- Hf<sub>3</sub>Ir<sub>2</sub>PdGaAl<sub>2</sub> in Amm2: PBEsol (remark: doubtful: the k-mesh, or the interpolation on it, may be too coarse) n(589 nm) 3.491
- NaCl-type magnesium telluride, under uniaxial strain of +1% in the [001] direction: HSE06 atomic volume 26 A^3/atom [experimental value: unstrained MgTe (P63mc): volume 32.42 Å³/atom (diffraction)]
- Ni<sub>3</sub>Ag<sub>5</sub> intermetallic in Cmmm, treated as non-magnetic: PBEsol lattice parameter a 7.708 Å, lattice parameter b 7.795 Å, cell length c 3.795 Å, density 10.42 g/cm3, avg. NN distance r<sub>NN</sub> 2.666 Å
- titanium nitride (Ti<sub>4</sub>N<sub>5</sub>) in I4/m: N12 electronic density of states near the Fermi level (within about 0.2 eV) 0.251 states/eV per atom
- CO<sub>2</sub> (carbon dioxide) in Cc: HSE06 calculated minimum vertical band gap 9.674 eV
- Sc2CF2 in R-3m: HSE06+D3(BJ) calculated VBM–CBM gap 1.8 eV
- lithium aluminum gallium oxide (Li<sub>4</sub>AlGa<sub>3</sub>O<sub>8</sub>) in P1: TASK calculated minimum vertical band gap 5.668 eV
- C6H12O6Re2S2 in P-1, at 4 GPa: r²SCAN+rVV10 first-shell C bond distance (max.) 1.094 Å, volume change -14.59 %
- C<sub>36</sub>H<sub>22</sub>Br<sub>3</sub>N<sub>10</sub> in P-1: rVV10 (remark: doubtful; without LO-TO splitting) ω<sub>max</sub>(Γ) 3125 1/cm
- IrCoGa2 in P4/mmm: MACE-MPA-0 (machine-learned potential) bulk elastic modulus 206 GPa
- Ba<sub>2</sub>HfGeO<sub>6</sub> in P4/mmm: LDA m<sub>e</sub>* 0.30 m_0
- Fe<sub>3</sub>CoPd<sub>2</sub>Ni<sub>6</sub> intermetallic in P4mm, biaxially strained by +0.5% in the (110) plane: EAM (force field) strain energy 0.420 meV per atom, average of the two in-plane principal stresses (tension taken as positive) 1.135 GPa
- Heusler GdAg<sub>2</sub>In: HSE06 electronic density of states near the Fermi level (within about 0.4 eV) 0.299 states/eV per atom, spin polarization near E<sub>F</sub> -13.93 %, max. atomic spin moment m<sub>s</sub> 7.149 Bohr magnetons
- Bi<sub>3</sub>TeS<sub>2</sub> in P-3m1: r²SCAN+D3(BJ) atomic volume 30 A^3/atom
- FePd<sub>2</sub>Zn intermetallic in I4/mmm, ↑↓↑↓ spin order: rVV10 net magnetic moment μ 0.0 μB per atom
- V4AlSn in I422: r²SCAN+SOC atomic volume 16 A^3/atom